Calculated properties

| formula | symmetry | method | average volume per atom [Å3/atom] | measured |
|---|---|---|---|---|
| Zr<sub>3</sub>ScC<sub>3</sub>O | Amm2 | DFT-r2SCAN | 12.7 | - |
| LaTa3W3MoSe14 | P-6 | r²SCAN+rVV10 | 23.4 | - |
| Al<sub>8</sub>CuY<sub>23</sub>O<sub>48</sub> | P1 | DFT-r2SCAN | 13.0 | - |
| Ru<sub>6</sub>WSi | P-6m2 | DFT-r2SCAN | 13.7 | - |
| B2 GaCo | - | DFT-PBEsol | 11.4 | volume 11.98 Å³/atom (diffraction) |
| Ba<sub>9</sub>As<sub>2</sub>Se<sub>6</sub> | Pnnm | DFT-r2SCAN | 38.1 | - |
| Mo<sub>26</sub>Sc | Im-3m | DFT-r2SCAN | 15.8 | - |
| CdMg<sub>2</sub>P<sub>2</sub> | I-42d | DFT-r2SCAN | 22.6 | - |
| Pt<sub>2</sub>IrTi | P4/mmm | DFT-r2SCAN | 14.7 | - |
| CsNa2Lu7O12 | C2/m | DFT-r2SCAN | 16.7 | - |
| In<sub>2</sub>PdCdTe<sub>4</sub> | I-42m | DFT-r2SCAN | 33.7 | - |
| Re<sub>2</sub>MoB | Cmcm | DFT-PBEsol | 12.4 | - |
| Bi<sub>3</sub>SnIn<sub>10</sub>Ni<sub>12</sub> | R3m | DFT-r2SCAN | 19.1 | - |
| ZnGa19Nb4PO40 | P1 | DFT-r2SCAN | 11.2 | - |
| W<sub>3</sub>CsS<sub>7</sub> | C2 | r²SCAN+rVV10 | 23.8 | - |
| B<sub>9</sub>C<sub>3</sub>N<sub>8</sub> | C2/m | DFT-r2SCAN | 9.5 | - |
| WKO<sub>3</sub> | P6<sub>3</sub>/mmc | DFT-r2SCAN | 13.5 | - |
| Nb<sub>2</sub>GeC MAX phase | - | r²SCAN+rVV10 | 14.3 | - |
| SrGe<sub>4</sub>O<sub>9</sub> | P321 | DFT-HSE06 | 12.8 | volume 12.60 Å³/atom (293 K, diffraction) |
| BeGaAsTe | I212121 | DFT-r2SCAN | 22.7 | - |
| Hf<sub>10</sub>C<sub>6</sub>As<sub>5</sub> | P2/m | DFT-r2SCAN | 15.9 | - |
| Bi<sub>3</sub>Pt<sub>2</sub> | R-3 | DFT-r2SCAN | 25.5 | - |
| InY<sub>3</sub>Se<sub>6</sub> | Pnnm | DFT-r2SCAN | 24.5 | - |
| Bi<sub>4</sub>TiBa<sub>4</sub> | P4<sub>2</sub>/nmc | r²SCAN+rVV10 | 41.9 | - |